Simulation summary

| Formula | Space group | Case | Theory | Remark | Result | experiment |
|---|---|---|---|---|---|---|
| Sc2InAlN4 | Pmm2 | Ga substituting for Al, 1 in 4 | r2SCAN | - | cell parameter a 3.156 Å; b-axis lattice constant 4.507 Å; unit cell dimension c 6.259 Å; mean dopant-site bond length (CN = 6) 2.236 Å; volume change per atom 0.605 % | - |
| ordered In0.25Ga0.25Al0.5N | No. 6 | neutral Al antisite on the In site (Al_In), 32 atoms per supercell | HSE06@PBE | - | calculated largest eigenvalue gap in the neighborhood of the Fermi level 3.385 eV; calculated energy separation between the highest filled and lowest empty states 3.385 eV | - |
| ordered W0.375Mo0.625N | No. 187 | - | PBEsol | - | density of states N(E) averaged over approximately E_F ± 0.4 eV 0.385 states/eV per atom | - |
| SnSiGeN4 | No. 11 | - | MACE-MPA-0+D3(BJ) (machine-learned potential) | - | v_L (polycrystal) 6.966 km s⁻¹; transverse acoustic velocity v_T in polycrystalline form 3.318 km s⁻¹; elastic Debye temperature θ_D 471.3 K | - |
| ordered In0.5Al0.5As0.5Sb0.5 | No. 31 | - | PET-MAD-S 1.6+D3(BJ) (machine-learned potential) | - | enthalpy of formation -0.3 eV atom⁻¹ | - |
| ferroelectric orthorhombic HfO2 (1 0 0) | - | 13.2 Å thin film | PET-MAD-S 1.6 (machine-learned potential) | - | surface formation energy 1.6 J/m2 | - |
| Ag2O3 | No. 43 | neutral vacant Ag site (Va_Ag), 30-atom cell, O-rich growth conditions | PBEsol | - | E_f 3.7 eV | - |
| ordered In0.75Ga0.25Se | No. 156 | Pb on the In site (Pb_In) (site 1 of 3), 8.33% Pb doping | LDA | doubtful: the moment doesn't fit the electron count, so bands are partly filled on this k-mesh | total magnetic moment per cell 0.554 Bohr magnetons; highest spin magnetic moment among all atomic sites 0.058 Bohr magnetons | - |
| InGa4Al2Sb7 | No. 1 | neutral Al antisite on the Sb site (Al_Sb) (site 5 of 7), vs. pure elements, 28 atoms/cell | MACE-MPA-0 (machine-learned potential) | - | E_f 1.2 eV | - |
| ordered In0.5Ga0.5Sb | No. 156 | - | PET-MAD-S 1.6+D3(BJ) (machine-learned potential) | - | Voigt–Reuss–Hill shear modulus 24.56 GPa; Young's modulus (Voigt–Reuss–Hill average) 62.57 GPa; elastic tensor component C11 79.99 GPa; elastic tensor component C12 31.59 GPa; elastic tensor component C13 23.28 GPa; elastic tensor component C33 98.68 GPa | - |
| ordered WSe0.25Te1.75 | No. 6 | neutral Se antisite on the Te site (Se_Te) (site 2 of 7), vs. pure elements, 24 atoms/cell | rVV10 | - | E_f -0.7 eV | - |
| ordered Ta0.5Nb0.5P | No. 44 | Ti on the Ta site (Ti_Ta), 11.1% Ti doping | PBEsol | - | cell parameter a 3.301 Å; b-axis lattice constant 3.319 Å; unit cell dimension c 11.30 Å; mean dopant-site bond length (CN = 6) 2.497 Å; volume change per atom -0.146 % | - |
| fluorite-type LaH2 (1 1 0) | No. 225 | 7.9 Å thin film | revPBE+D3(BJ) | - | surface formation energy 1.2 J/m2 | - |
| ordered KTa0.5Nb0.5O3 | No. 225 | neutral O interstitial (O_i), vs. pure elements, 30 atoms/cell | MACE-MPA-0 (machine-learned potential) | - | E_f 3.8 eV | - |
| 4H-ZnS | - | neutral S interstitial (S_i), 32 atoms per supercell | PBEsol | - | largest displacement magnitude among host-lattice atoms 1.154 Å | - |
| AlAs | - | neutral Al antisite on the As site (Al_As), 32-atom cell, Al-rich growth conditions | PBE+D3(BJ) | doubtful: it includes the strain energy of another functional's geometry | E_f 3.1 eV | - |
| ordered Sn0.375Si0.125Ge0.5 | No. 156 | neutral vacant Ge site (Va_Ge) (site 2 of 4), 32 atoms per supercell | PBE | - | density of states N(E) averaged over approximately E_F ± 0.4 eV 0.217 states/eV per atom | - |
| marcasite-type RuSb2 (0 1 0) | - | 16.7 Å thin film | rVV10 | doubtful: it includes the strain energy of another functional's geometry | surface formation energy 1.3 J/m2 | - |
| Zn4SO3 | No. 156 | - | PBEsol | - | average volume per atom 13 Å3/atom | - |
| ordered In0.4Al0.6As | No. 44 | Ge on the As site (Ge_As) (site 1 of 3), 10% Ge doping | PBEsol | - | calculated largest eigenvalue gap in the neighborhood of the Fermi level 0.343 eV; calculated energy separation between the highest filled and lowest empty states 0.000 eV | - |
| GeS | No. 160 | two-dimensional structure, 2-layer | LDA | doubtful | EA 5.0 eV | GeS (Pnma): electron affinity 4.11 eV (photoemission ionisation energy minus band gap) |
| ScTaPb4 | No. 22 | - | PW91 | - | density of states N(E) averaged over approximately E_F ± 0.4 eV 0.600 states/eV per atom | - |
| δ1-MoN (11-20) | - | 8.5 Å thin film | PBEsol | - | surface formation energy 2.2 J/m2 | - |
| Mg2ZnO3 | No. 164 | Sn on the Mg site (Sn_Mg), biaxial ε_∥ = +1.2% in (0001) ({111} in cubic indices), 1/8 substitution | LDA | - | cell parameter a 2.998 Å; unit cell dimension c 7.440 Å; mean dopant-site bond length (CN = 6) 2.285 Å; volume change per atom 3.702 % | - |